| Compound | Space group | System | Method | Result | measured |
|---|---|---|---|---|---|
| Föppl-structure lithium peroxide | - | -0.5% [112̄0] uniaxial strain | DD-RSH-CAM | calculated smallest valence-to-conduction band gap at the same k-point 6.988 eV | unstrained LiO (P63/mmc): optical gap = 3.0 eV (powder, 295 K, UV/Vis diffuse reflectance) |
| cubic cesium germanium bromide | Pm3̄m | - | PET-OMAD-S (machine-learned potential) | average volume per atom 32.7 Å^3/atom | - |
| Ag2SbOF5 | Imm2 | - | DFT (r2SCAN) | calculated smallest valence-to-conduction band gap at the same k-point 1.766 eV | - |
| Ti6Nb2MoNi3 | Cmmm | - | hybrid DFT (HSE06) | average volume per atom 15.1 Å^3/atom | - |